Computed values

According to r2SCAN+U+rVV10, elpasolite Cs₂KCrF₆ (remark: the magnetic order is undecided) has a total magnetic moment per atom of 0.30 μB per atom.
According to r2SCAN+U+rVV10, Mn5ZrSi8O24 (P2) (remark: the magnetic order is undecided) has a total magnetic moment per atom of 0.61 μB per atom.
According to DFT-r2SCAN, NbSeIBr2 (P2/c) has a total magnetic moment per atom of 0.00 μB per atom.
According to DFT-r2SCAN, Rb2Ag2F9 (Cm) (remark: the magnetic order is undecided) has a total magnetic moment per atom of 0.08 μB per atom.
At the r2SCAN+U level, FeGeF8 (C2/m) shows a total magnetic moment per atom of 0.00 μB per atom.
At the r2SCAN+rVV10 level, CsTlO₂ (P4₁2₁2) shows a total magnetic moment per atom of 0.00 μB per atom.
At the DFT-r2SCAN level, InMo₃Te₃ (P6₃/m) shows a total magnetic moment per atom of 0.00 μB per atom.
According to DFT-r2SCAN, TaMoB₂ (Amm2) has a total magnetic moment per atom of 0.00 μB per atom.
At the r2SCAN+rVV10 level, Cu₂CdSnTe₄ (Pmn2₁) shows a total magnetic moment per atom of 0.00 μB per atom.
At the r2SCAN+rVV10 level, Bi₂Sn₂Se₅ (P3̄m1) shows a total magnetic moment per atom of 0.00 μB per atom.
At the DFT-r2SCAN level, KScBr₄ (P1̄) shows a total magnetic moment per atom of 0.00 μB per atom.
According to r2SCAN+rVV10, Ni₂Ta₆C₃S₆ (C2/m) has a total magnetic moment per atom of 0.00 μB per atom.
At the r2SCAN+U level, Cu6CrO8 (Fm-3m) shows a total magnetic moment per atom of 0.13 μB per atom.
At the DFT-r2SCAN level, Pb2ThO4 (P4/nmm) shows a total magnetic moment per atom of 0.00 μB per atom.
According to DFT-r2SCAN, K₄Au₅Sn (C2/m) has a total magnetic moment per atom of 0.00 μB per atom.
According to r2SCAN+rVV10, CsBrCl₃ (I4/mmm) has a total magnetic moment per atom of 0.00 μB per atom.
At the HSEsol level, HfIBr (P2₁/m) shows a total magnetic moment per atom of 0.00 μB per atom.
According to DFT-PBE, CoPt₃ (Pm3̄m) has a total magnetic moment per atom of 0.00 μB per atom. When it is measured, the saturation moment per atom is 0.7 μB.
At the DFT-r2SCAN level, Li₂MgTa₂O₇ (Cm) shows a total magnetic moment per atom of 0.00 μB per atom.
At the DFT-PBE level, NaLa₂CoO₆ (P2₁/c) shows a total magnetic moment per atom of 0.20 μB per atom.
At the DFT-PBE level, AuIn₂ (C2/m) shows a total magnetic moment per atom of 0.00 μB per atom.
At the DFT-r2SCAN level, Cs3PrS3 (C2/m) (remark: 4f moments left out) shows a total magnetic moment per atom of 0.00 μB per atom.
At the DFT-r2SCAN level, BaPrNiO₄ (P4/nmm) (remark: 4f moments left out; the magnetic order is undecided) shows a total magnetic moment per atom of 0.14 μB per atom.
At the r2SCAN+rVV10 level, SnBr₂ (Pmn2₁) shows a total magnetic moment per atom of 0.00 μB per atom.